{"formula": "Sr₂HfNbO₆", "sg": "P4/mmm, tetragonal", "case": "+2.25% [001] uniaxial strain, lateral dimensions fixed", "xc": "PBE", "average distance from each atom to its closest neighbor [Å]": 2.220, "minimum distance from Sr to its nearest neighbors [Å]": 2.900, "longest Sr–neighbour distance in the first coordination sphere [Å]": 2.932}
{"formula": "CaF2-type nickel disilicide", "xc": "PET-OMat-S (machine-learned potential)", "remark": "without LO-TO splitting", "highest Γ-point phonon frequency [cm⁻¹]": 300}
{"formula": "B₂Al₂N₃P", "sg": "Pm, monoclinic", "xc": "PBEsol", "ρ_calc [g/cc]": 3.168, "average distance from each atom to its closest neighbor [Å]": 1.688, "lattice parameter along the a axis [Å]": 4.958, "b-axis length [Å]": 3.010, "lattice parameter c [Å]": 5.218, "β angle of the conventional unit cell [degrees]": 90.01}
{"formula": "Ga2SbAs", "sg": "P-4m2", "case": "-3% biaxial strain in the (100) plane", "xc": "LDA", "cell volume per atom [A^3/atom]": 23.9}
{"formula": "KLaSn2O6", "sg": "P4/mmm", "xc": "LDA", "remark": "doubtful", "directional harmonic mean hole mass ⟨1/m_h*⟩⁻¹ [m_e]": 1.880}
{"formula": "Y3Sc2InN6", "sg": "P2/m", "xc": "PET-OMat-S+D3(BJ) (machine-learned potential)", "remark": "without LO-TO splitting", "highest Γ-point phonon frequency [cm⁻¹]": 624}
{"formula": "TaPt₂S₄Se₂", "sg": "P3̄m1, trigonal", "case": "cell parameters taken from TaSn₂S₄Se₂", "xc": "LDA", "DOS near E_F (about ±0.2 eV) [states/eV per atom]": 0.307}
{"formula": "hcp copper", "case": "P = 4.5 GPa", "xc": "LDA", "computed band gap E_g [eV]": 0.00, "experimental value": "Cu (Fm-3m) at ambient pressure: band gap = 0 eV (a metal, no gap)"}